Computed values

With GGA-PBEsol, we obtain for L12 LuGa3 an atomic volume of 17.7 Å³ per atom. In the lab, LuGa3 (Pm-3m) shows a volume of 18.11 Å³/atom (diffraction).